[DFT (PBEsol)] (110)-oriented Li2ClF surface (P4/mmm, No. 123), slab thickness = 7.1 Å (remark: doubtful: the cells may differ in a second way, such as a distortion that only some of them made, so their differences needn't come from the stated change): calculated energy gap = 6.17 eV
[HSE06@PBE] (0001)-oriented Mg2Pt3O8 surface (R-3m, No. 166), slab thickness = 14.5 Å: calculated energy gap = 3.06 eV
[HSE06@PBE] LaYO2I2 (Imma, No. 74): calculated energy gap = 4.69 eV
[DFT-LDA] (010)-oriented SnGeTe2 surface (Cm, No. 8), slab thickness = 6.4 Å: calculated energy gap = 0.23 eV
[DFT-LDA] periclase (MgO), (001) slab, slab thickness = 17.0 Å: calculated energy gap = 3.82 eV [experiment: bulk MgO (Fm-3m): band gap = 7.7 eV (direct, optical)]
[vdW-DF-cx] Ta2SeS4 (C2/m): calculated energy gap = 0.00 eV
[HSE06@PBE] Ge (P43212, No. 96): calculated energy gap = 0.89 eV
[DFT (PBE)] AgCu2Sn, (100) slab, ca. 9 Å thick, in the ordered crystal's own setting: calculated energy gap = 0.00 eV
[DFT (PBEsol)] (001)-oriented face-centered cubic Rh surface, slab thickness = 20.9 Å: calculated energy gap = 0.00 eV [experiment: bulk Rh (Fm-3m): band gap = 0 eV (a metal, no gap)]
[HSE06@PBE] LiInO2 (I41/amd), (001) surface, 4.6 Å film: calculated energy gap = 1.96 eV [experiment: LiInO2 (I41/amd): optical gap = 4.0 eV (from a Tauc plot, at an unstated temperature, by diffuse reflectance, on a powder)]
[HSE03] α-AlF3 (R-3c): calculated energy gap = 9.89 eV [experiment: band gap = 11.0 eV (approximate value)]
[DFT (PBE)] Ta2Nb2C3N (Cmm2, No. 35): calculated energy gap = 0.00 eV
[LAK] Al2PAs (Pm, No. 6): calculated energy gap = 2.04 eV
[r2SCAN meta-GGA] AsI3 (P-31m, No. 162), nanosheet, N = 4 layers: calculated energy gap = 2.22 eV [experiment: bulk AsI3 (R-3): band gap = 2.54 eV (single crystal, linear extrapolation to 0 K)]
[DFT (PBEsol)] Rb2Sn2O3 (R-3m): calculated energy gap = 0.95 eV
[HSE06@PBE] (11-20)-oriented InGaN2 surface (P3m1, No. 156), slab thickness = 5.0 Å: calculated energy gap = 1.59 eV [experiment: In0.5Ga0.5N (alloy, wurtzite, P63mc): band gap = 1.75 eV (film, 295 K, optical absorption)]